With DFT-PBEsol, we obtain for HfSi<sub>3</sub>C<sub>2</sub>Ge<sub>2</sub> (space group Cm) a d<sub>avg</sub> (Hf site to first-shell neighbours) of 2.375 Å.
With GW (G0W0 from PBE), we obtain for lithium bromide (LiBr) (space group P6<sub>3</sub>/mmc) a theoretical E<sub>g</sub> of 6.99 eV. As measured, LiBr (Fm-3m) has a band gap of 7.9 eV.
With PBE+D3(BJ), we obtain for ZrSe2 (space group P-3m1) an elastic modulus C<sub>44</sub> of 15.39 GPa.
With DFT (LDA), we obtain for the lead strontium hafnium oxide PbSrHf<sub>2</sub>O<sub>6</sub> (space group Amm2) a crystal density of 9.131 g cm⁻³, a mean nearest-neighbor separation of 2.110 Å, a cell parameter a of 8.137 Å, a b-axis length of 5.744 Å, a c-axis lattice parameter of 5.819 Å and an average distance from the Pb site to its 12 nearest neighbors of 2.925 Å.
Calculations on MnHgPI (space group P3m1) with DFT-PBEsol (remark: doubtful: it includes the strain energy of another functional's geometry) yield a formation energy per atom of -0.01 eV atom⁻¹.
Calculations on the tantalum niobium nitride Ta<sub>2</sub>NbN<sub>3</sub> (space group Imm2) (-1.2% (001) biaxial strain) with MACE-MPA-0 (machine-learned potential) yield an average volume per atom of 11.2 Å^3/atom.
With Stillinger-Weber (force field), we obtain for ordered HgS<sub>0.5</sub>Se<sub>0.5</sub> (space group P3m1) an elastic modulus C<sub>44</sub> of 19.19 GPa, a Poisson's ratio from the Hill-averaged bulk and shear moduli of 0.340, a longitudinal sound velocity v<sub>l</sub> (polycrystalline) of 3.313 km/s, a v<sub>t</sub> (polycrystal) of 1.631 km/s and an elastic Debye temperature θ<sub>D</sub> of 182.8 K.
With DFT-PBEsol, we obtain for SnSi2O6 (space group C222) (-1.6% biaxial strain in the (001) plane) a longest center-to-vertex distance in the Sn coordination polyhedron of 1.926 Å and a strain along the (001) plane normal of 2.090 %.
Calculations on a sheet of WSeTe (+1.2% biaxial strain in its plane) with rev-vdW-DF2 (remark: doubtful) yield an EA of 4.21 eV.
With SevenNet-0 (machine-learned potential), we obtain for ordered Ba<sub>0.5</sub>Ca<sub>0.5</sub>Si<sub>2</sub> (space group C222<sub>1</sub>) (+2.25% (010) biaxial strain) an elastic strain energy of 5.184 meV per atom and an average in-plane normal stress (+ tensile, − compressive) of 1.534 GPa.
Calculations on hexagonal lanthanum tribromide (-1.2% (0001) biaxial strain) with hybrid DFT (HSE06) yield a theoretical direct band gap of 4.635 eV. When unstrained LaBr3 (P63/m) is measured, the band gap is 5.9 eV.
With DFT-PBE, we obtain for LuFeSi2 (space group Pnma) an average volume per atom of 15.2 Å^3/atom.
With PW91, we obtain for the ruthenium nickel silicide RuNiSi<sub>4</sub> (space group R-3m) a theoretical E<sub>g</sub> of 0.00 eV.
With PET-MAD-S 1.6 (machine-learned potential), we obtain for ordered Hf<sub>0.75</sub>Zr<sub>0.25</sub>O<sub>2</sub> (space group P-4m2) (+1.6% (100) biaxial strain) an elastic strain energy of 5.437 meV per atom and an average in-plane normal stress (+ tensile, − compressive) of 4.577 GPa.
With DFT-PBE, we obtain for titanium(IV) carbide (TiC) (space group P3m1) (pressure: 4.5 GPa) a crystal density of 4.473 g cm⁻³, a mean nearest-neighbor separation of 2.039 Å and an average distance from the Ti site to its 4 nearest neighbors of 2.090 Å. Experiment gives TiC (cubic, Fm-3m) at ambient pressure a density of 4.93 g/cm³ (293 K).
With DFT-PBE, we obtain for intermetallic LaPdGa<sub>2</sub> (space group Cmmm) a formation energy per atom of -0.76 eV atom⁻¹.